With PBEsol, we obtain for the Al_Ge defect in In2GeSiO7 (space group No. 8) (1 in every 4 substituted) a calculated widest band gap in the vicinity of the Fermi level of 2.151 eV and a calculated occupied-unoccupied gap of 0.305 eV.
Calculations on the N_O defect in tetragonal zirconium dioxide (1 in every 16 substituted) with HSE06@PBE (remark: doubtful: the cells may differ in a second way, such as a distortion that only some of them made, so their differences needn't come from the stated change) yield a calculated widest band gap in the vicinity of the Fermi level of 2.620 eV and a calculated occupied-unoccupied gap of 2.620 eV. When undoped ZrO2 (tetragonal, P42/nmc) is measured, the band gap is 5.8 eV.
With PBEsol, we obtain for Si substituting for As (next to 1 Al and 3 Ga) in Ga3AlAs4 (space group Amm2) (12.5% Si) a calculated widest band gap in the vicinity of the Fermi level of 0.237 eV and a calculated occupied-unoccupied gap of 0.000 eV. Experimentally, Ga0.75Al0.25As (alloy, F-43m) has a band gap of 1.81 eV (film, 300 K, direct, reflectivity).
Calculations on the Ta_W defect in HfWO5 (space group No. 51) (1 in every 4 substituted) with PBE yield a calculated widest band gap in the vicinity of the Fermi level of 0.832 eV and a calculated occupied-unoccupied gap of 0.000 eV.
Calculations on GaAl5As6 (space group No. 156) with PBEsol yield a calculated widest band gap in the vicinity of the Fermi level of 1.085 eV and a calculated occupied-unoccupied gap of 1.085 eV.
Calculations on ordered MgSn0.5Ge0.5O3 (space group No. 146) with HSE03 yield a calculated widest band gap in the vicinity of the Fermi level of 4.345 eV and a calculated occupied-unoccupied gap of 4.345 eV.
Calculations on the Vac_Bi (q = 0) defect (site 1 of 2) in GeBi4Te7 (space group No. 164) (36 atoms per supercell) with r2SCAN (remark: doubtful: the moment doesn't fit the electron count, so bands are partly filled on this k-mesh) yield a calculated widest band gap in the vicinity of the Fermi level of 0.613 eV and a calculated occupied-unoccupied gap of 0.000 eV. In experiments on undoped GeBi4Te7 (P-3m1), the band gap is 0.21 eV (electrical resistivity).
Calculations on the Ga_In (q = 0) defect in ordered InGa0.5Al0.5O3 (space group No. 187) (30 atoms per supercell) with AM05 yield a calculated widest band gap in the vicinity of the Fermi level of 1.538 eV and a calculated occupied-unoccupied gap of 1.538 eV.
With PBE+D3(BJ), we obtain for the Al_Mg defect (site 2 of 3) in MgSnO2 (space group No. 6) (1 in every 6 substituted) (remark: doubtful: the moment doesn't fit the electron count, so bands are partly filled on this k-mesh) a calculated widest band gap in the vicinity of the Fermi level of 1.256 eV and a calculated occupied-unoccupied gap of 0.000 eV.
With LDA, we obtain for Cd2VAsO7 (space group No. 8) a calculated widest band gap in the vicinity of the Fermi level of 2.892 eV and a calculated occupied-unoccupied gap of 2.892 eV.
Calculations on a neutral S vacancy in RbLaS2 (space group R-3m) (28-atom cell) with PBE0 yield a calculated widest band gap in the vicinity of the Fermi level of 3.368 eV, a net μ_spin per cell of 0.000 Bohr magnetons and a maximum spin magnetic moment on a single atom of 0.001 Bohr magnetons. Measurements on RbLaS2 (R-3m) find a band gap of 3.84 eV (doped, band edge in photoluminescence excitation).
With r2SCAN+rVV10, we obtain for a neutral Se vacancy in 2H-WSSe (space group P63mc) (24-atom cell) a calculated widest band gap in the vicinity of the Fermi level of 0.489 eV and a calculated occupied-unoccupied gap of 0.489 eV. Experiment gives WSSe (P3m1) an optical gap of 1.84 eV (film, 1 layer, photoluminescence band centre).
With B3LYP, we obtain for the Vac_Zn (q = 0) defect (site 1 of 2) in MgZn2O3 (space group No. 4) (24 atoms per supercell) a calculated widest band gap in the vicinity of the Fermi level of 1.937 eV, a calculated occupied-unoccupied gap of 0.000 eV, a net μ_spin per cell of 2 Bohr magnetons and a maximum spin magnetic moment on a single atom of 0.455 Bohr magnetons. In experiments on MgZn2O3 (alloy, P63mc), the band gap is 3.99 eV (film, optical transmission).
Calculations on vanadium replacing Ti in TiSiC2 (space group No. 156) (1 in every 9 substituted) with PBE yield a calculated widest band gap in the vicinity of the Fermi level of 0.934 eV and a calculated occupied-unoccupied gap of 0.000 eV.
Calculations on the Al_Si defect (site 1 of 2) in alpha-silicon nitride (1 in every 12 substituted) with PBE yield a calculated widest band gap in the vicinity of the Fermi level of 4.741 eV and a calculated occupied-unoccupied gap of 0.000 eV. Experimentally, undoped Si3N4 (P31c) has an optical gap of 5.6 eV (powder, diffuse reflectance edge).
With PBE, we obtain for the Vac_Zn (q = 0) defect (site 2 of 3) in ordered Mg0.5Zn0.5O (space group No. 156) (36 atoms per supercell) a calculated widest band gap in the vicinity of the Fermi level of 1.703 eV and a calculated occupied-unoccupied gap of 0.000 eV. Measurements on Mg0.5Zn0.5O (alloy, P63mc) find a band gap of 4.5 eV (film).
With PBEsol, we obtain for the Bi_Sn defect in a sheet of SnSb2Te4 (biaxially strained in plane by +1%, doped at 1 in 4) a calculated widest band gap in the vicinity of the Fermi level of 0.391 eV and a calculated occupied-unoccupied gap of 0.000 eV.
With LDA, we obtain for ordered W0.5Mo0.5S2 (space group No. 187) a calculated widest band gap in the vicinity of the Fermi level of 0.754 eV and a calculated occupied-unoccupied gap of 0.754 eV. Experimentally, W0.5Mo0.5S2 (alloy, P63/mmc) has a band gap of 1.4 eV (photoluminescence at ambient conditions).
With HSE06+D3(BJ), we obtain for the Se_I defect (next to 6 Na) in ordered K0.25Na0.75I (space group No. 221) (1 in every 16 substituted) (remark: doubtful: differences from other cells or methods may come from unequal k-meshes, smearings or other settings) a calculated widest band gap in the vicinity of the Fermi level of 2.825 eV and a calculated occupied-unoccupied gap of 1.387 eV.
Calculations on the Li_i (q = 0) defect in TiSiO4 (titanium orthosilicate) (space group No. 82) (24 atoms per supercell) with PBE yield a calculated widest band gap in the vicinity of the Fermi level of 3.835 eV and a calculated occupied-unoccupied gap of 0.017 eV.
With LDA, we obtain for the Vac_N (q = 0) defect (site 2 of 2) in phenacite-type germanium(IV) nitride (28 atoms per supercell) a calculated widest band gap in the vicinity of the Fermi level of 1.501 eV and a calculated occupied-unoccupied gap of 0.000 eV.
With HSE06, we obtain for the Al_Ga defect (site 2 of 2) in YGa2N3 (space group No. 156) (1 in every 8 substituted) a calculated widest band gap in the vicinity of the Fermi level of 2.572 eV and a calculated occupied-unoccupied gap of 2.572 eV.
Calculations on the Cl_O defect (6-fold site) in ordered Ba0.5Sr0.5TiO3 (space group No. 160) (Cl doping level: 16.7%) with PBEsol yield a calculated widest band gap in the vicinity of the Fermi level of 1.754 eV and a calculated occupied-unoccupied gap of 0.000 eV. Measurements on Ba0.5Sr0.5TiO3 (alloy, Pm-3m) find an optical gap of 3.96 eV (film).
Calculations on a neutral Sr interstitial in SrMg2N2 (space group P-3m1) (30-atom cell) with PBE (remark: doubtful: the moment doesn't fit the electron count, so bands are partly filled on this k-mesh) yield a calculated widest band gap in the vicinity of the Fermi level of 1.474 eV and a calculated occupied-unoccupied gap of 0.000 eV.
Calculations on the Vac_Ba (q = 0) defect in Ba2SrHf3O9 (space group No. 10) (30 atoms per supercell) with PBEsol (remark: doubtful: the moment doesn't fit the electron count, so bands are partly filled on this k-mesh) yield a calculated widest band gap in the vicinity of the Fermi level of 3.823 eV and a calculated occupied-unoccupied gap of 0.000 eV.
With HSE06@PBE, we obtain for the Cl_O defect (site 3 of 4) in ordered Mg0.5Zn0.5WO4 (space group No. 3) (1 in every 16 substituted) a calculated widest band gap in the vicinity of the Fermi level of 3.086 eV, a calculated occupied-unoccupied gap of 1.663 eV, a net μ_spin per cell of 1 Bohr magnetons and a maximum spin magnetic moment on a single atom of 0.617 Bohr magnetons.
Calculations on the In_i (q = 0) defect in In2Al5AsSb6 (space group No. 1) (28 atoms per supercell) with LDA yield a calculated widest band gap in the vicinity of the Fermi level of 0.550 eV and a calculated occupied-unoccupied gap of 0.000 eV.
Calculations on ordered W0.5Mo0.5S1.25Se0.75 (space group No. 156) with r2SCAN+D3(BJ) yield a calculated widest band gap in the vicinity of the Fermi level of 0.753 eV and a calculated occupied-unoccupied gap of 0.753 eV.
With r2SCAN, we obtain for ordered Sn0.125Si0.875C (space group No. 160) a calculated widest band gap in the vicinity of the Fermi level of 0.500 eV and a calculated occupied-unoccupied gap of 0.500 eV.
With PBE, we obtain for the Vac_Al (q = 0) defect in GaAlO3 (space group No. 148) (40 atoms per supercell) a calculated widest band gap in the vicinity of the Fermi level of 3.668 eV and a calculated occupied-unoccupied gap of 0.000 eV. In experiments on GaAlO3 (alloy, R-3c), the band gap is 6.45 eV (film, XPS energy-loss onset).
With HSE06@PBE, we obtain for spinel zinc gallate a calculated widest band gap in the vicinity of the Fermi level of 4.293 eV and a calculated occupied-unoccupied gap of 4.293 eV.
With HSEsol, we obtain for Ba2TiSnO6 (space group Fm-3m) a calculated widest band gap in the vicinity of the Fermi level of 4.545 eV and a calculated occupied-unoccupied gap of 4.545 eV.